Computed values

When Se5Te3Ti3W in P3m1 (under 2 GPa) is calculated with rVV10, the lattice constant a is 3.527 Å, the lattice constant c is 25.87 Å, the density is 6.583 g/cm³, the mean distance to the nearest neighbour is 2.652 Å, the shortest distance from Se to its first shell of neighbours is 2.589 Å and the longest distance from Se to its first shell of neighbours is 2.603 Å. We ran DFT-LDA on Ag2CuSn in P21/m (-1.2% isotropic strain within the (001) plane) (remark: doubtful: the k-mesh, or the interpolation on it, may be too coarse) and found that its density of states within about 0.2 eV of the Fermi level is 0.258 states/eV per atom. We ran DFT (PBE) on HfSi3O8 in P2 and found that its formation energy is -2.72 eV/atom. We ran PBE+D3(BJ) on 2H-S2Sn in P-3m1 (+0.8% isotropic strain within the (0001) plane) and found that its lattice constant a is 3.699 Å, its lattice constant c is 5.762 Å, its density is 4.447 g/cm³, its mean distance to the nearest neighbour is 2.591 Å, its shortest distance from Sn to its first shell of neighbours is 2.591 Å and its longest distance from Sn to its first shell of neighbours is 2.591 Å. When unstrained S2Sn (P-3m1) is measured, the density is 4.5 g/cm³ (288 to 298 K). When unstrained S2Sn (trigonal layered, P-3m1) is measured, a = 3.646, c = 5.893 Å (single crystal, single-crystal XRD). We ran DFT (PBE) on Al3Ga2P5 in I-4m2 and found that its volume is 20.9 Å³/atom. When Ga3InSSe3 in P3m1 (under 6 GPa) is calculated with r2SCAN+D3(BJ), the hole mass (harmonic mean over directions) is 0.267 m_e. We ran DFT (PBE) on Ge3Sn in P63mc (+3% [0001] uniaxial strain, lateral dimensions fixed) and found that its density of states within about 0.2 eV of the Fermi level is 0.079 states/eV per atom, its energy relative to the unstrained cell is 7.943 meV/atom and its uniaxial stress, positive in tension is 3.143 GPa. When Mn6Zn2BN in P4/mmm is calculated with MACE-MPA-0 (machine-learned potential) (remark: without LO-TO splitting), the highest zone-center phonon frequency is 702 cm-1. We ran PET-MAD-S 1.6 (machine-learned potential) on HfN in P63/mmc and found that its volume is 11.5 Å³/atom. Measurements on HfN (Fm-3m) find a volume of 11.53 Å³/atom (diffraction). We ran r2SCAN meta-GGA on NaLaZr2O6 in Pmma (Pmma order with 67% unlike pairs) (remark: doubtful) and found that its mean electron effective mass is 0.76 m_e. We ran GW (G₀W₀@PBE) on AlAs4In3 in P-43m and found that its calculated smallest direct gap is 0.764 eV. We ran DFT (PBE) on cubic perovskite CaO3Ti (under 6 GPa) and found that its lowest optical phonon at the zone centre (negative if imaginary) is -123.0 cm⁻¹.